Simulation summary

formula, symmetry, case, method, remark, result, experiment
monoclinic AlTa₂W₈, #12, -, PET-MAD-S 1.6 (machine-learned potential), without LO-TO splitting, highest Γ-point phonon frequency 286 cm-1, -
triclinic C₂₀H₂₀F₆O₄PS₁₂, #2, -1.5% [010] uniaxial strain, r²SCAN+D4, -, average volume per atom 11.7 Å³/atom, "unstrained C20H20F6O4PS12 (P-1): volume = 12.20 Å³/atom (293 K, diffraction)"
W2TiS6, P-6m2, -, DFT-r2SCAN, doubtful: it includes the strain energy of another functional's geometry, E_f -1.05 eV per atom, -
tetragonal V₂FeGaN, #123, -, DFT-HSE06, doubtful, calculated VBM–CBM gap 0.00 eV, -
tetragonal CoNi₃Cu₄, #115, -, DFT (LDA), -, second-order elastic constant C13 192.3 GPa; second-order elastic constant C33 282.9 GPa; second-order elastic constant C44 127.8 GPa; maximum local spin moment 1.468 μB; magnetocrystalline anisotropy energy (positive for an easy axis) -0.019 meV per atom; K_MCA (> 0 for an easy axis) -0.285 MJ/m³, -
trigonal BaB₂O₃F₂, #157, constrained to the PbB₂O₃F₂ lattice, r²SCAN+rVV10, -, average electron effective mass 1.83 m_0, -
orthorhombic YWO₄, #65, "under biaxial strain of +3% in the (010) plane, other dimensions fixed", DFT-r2SCAN, -, average DOS within approximately ±0.2 eV of the Fermi level 0.421 states/eV per atom; strain energy 37.93 meV per atom; mean in-plane stress (negative in compression) 14.83 GPa, -
trigonal HgZn₃S₄, #156, biaxially strained by +1% in the (0001) plane, DFT-PBEsol, without LO-TO splitting, highest Γ-point phonon frequency 334 cm-1, -
hexagonal UCoAl₄, #189, +2% [0001] uniaxial strain, MACE-MPA-0 (machine-learned potential), -, strain energy 2.938 meV per atom; σ_uniaxial (tensile > 0) 2.895 GPa, -
Ba2SiSe2S2, P21/m, -, vdW-DF-cx, doubtful, orientationally averaged effective hole mass (harmonic average) 0.519 m_0, -
tetragonal ZrMnRh₂, #123, -, MS-B86bl, -, magnetization M 0.00 μB/atom, -
tetragonal In₄AlP₃As₂, #119, constrained to the In₄AlP₃Sb₂ lattice, DFT-r2SCAN, -, polycrystalline shear modulus in the Voigt-Reuss-Hill approximation 32.93 GPa; VRH-averaged elastic modulus E 78.46 GPa; second-order elastic constant C11 91.38 GPa; second-order elastic constant C12 8.90 GPa; second-order elastic constant C13 26.91 GPa, -
orthorhombic Ta₂Mn₂Cr₃Ru, #47, -, PBEsol+DMFT, -, max. long-lived d moment (PM state) 2.848 μB; maximum equal-time d-shell moment 3.216 μB, -
spinel CdAl₂O₄, -, at a pressure of 4 GPa, DFT-HSE06, -, polycrystalline Poisson's ratio ν (Hill average) 0.343; polycrystalline longitudinal sound velocity 7.686 km/s; transverse wave speed cT in a polycrystalline solid 3.754 km/s; Debye temperature (elastic) 576.7 K, -
KTaO3, Pm-3m, "+1% biaxial strain in the (110) plane, other dimensions held", DFT-r2SCAN, -, average electron effective mass 0.42 m_0, "KTaO3 (Pm-3m): electron mass = 0.5 m_e (density-of-states, degenerate n-type, Schottky barrier tunnelling)"
tetragonal Ta₂Si, #139, -, SOGGA, -, bulk elastic modulus 214 GPa, -
Pt2Pd3Si4, P3m1, on the lattice of Pt2Ni3Si4, mBEEF, -, average DOS within approximately ±0.2 eV of the Fermi level 0.355 states/eV per atom, -
tetragonal WOS, #129, -, DFT-r2SCAN, -, calculated VBM–CBM gap 0.00 eV, -
Sn2WMoS8, P3m1, -1% uniaxial strain along [1-100], rev-vdW-DF2, -, lattice parameter a 3.361 Å; minimum first-shell distance around Mo 2.453 Å; largest Mo–ligand distance in the first coordination shell 2.467 Å, -
monoclinic Li₂CdSiS₂Se₂, #6, -, DFT (LDA), -, average electron effective mass 0.23 m_0, -
cubic CoFe₂Si, #225, -, DFT (LDA), -, E_f -0.32 eV per atom, -
rhombohedral CdPbSSe, #160, -, PET-OMAD-S (machine-learned potential), -, E_f -0.52 eV per atom, -
tetragonal Cd₄ZnSe₅, #82, biaxially strained by -1.2% in the (001) plane, DFT-PBEsol, -, average electron effective mass 0.06 m_0, -
cubic TaFe₂, #227, -, DFT-PBEsol, -, min. optical phonon freq. at Γ (imag. as negative) 134.0 cm-1, -